Computed values

Task: estimate the rVV10 result for AgNCO (space group Cmcm, no. 63) ((100) plane strained biaxially by -1%).
Answer: calculated electronic band gap 1.9 eV
Experiment gives unstrained AgNCO (Cmcm) an optical gap of 4.0 eV (optical).

Q: What does HSE06 give for ZrTiCo₂Cu₂In₂ (space group P4̄m2, no. 115) ((110) plane strained biaxially by -0.8%)?
A: The calculated electronic band gap is 0.0 eV.

Task: estimate the HSE12 result for Mg₂Zn₂SnGeO₈ (space group C2/m, no. 12).
Answer: calculated electronic band gap 4.6 eV

Task: estimate the M06-HF result for alpha-Bi₂SeO₅ ((001) plane strained biaxially by +1.5%).
Answer: calculated electronic band gap 10.3 eV

Q: What does HSE06 give for Zr₂HfC₂N (space group P3̄m1, no. 164)?
A: The calculated electronic band gap is 0.0 eV.

Task: estimate the evGW0@r2SCAN result for stannite Cu₂CdGeSe₄ (space group I4̄2m, no. 121) (-3.6% biaxial strain parallel to (001), zero out-of-plane strain).
Answer: calculated electronic band gap 0.8 eV
As measured, unstrained Cu2CdGeSe4 (α, stannite type, I-42m) has a band gap of 1.29 eV.

Task: estimate the HSE03 result for Hf₄N (space group Pm3̄m, no. 221) (uniaxial [001] strain of -2.25%).
Answer: calculated electronic band gap 0.0 eV

Task: estimate the LDA result for Cu4S3O (space group I-42m) (at 5 GPa).
Answer: calculated electronic band gap 0.0 eV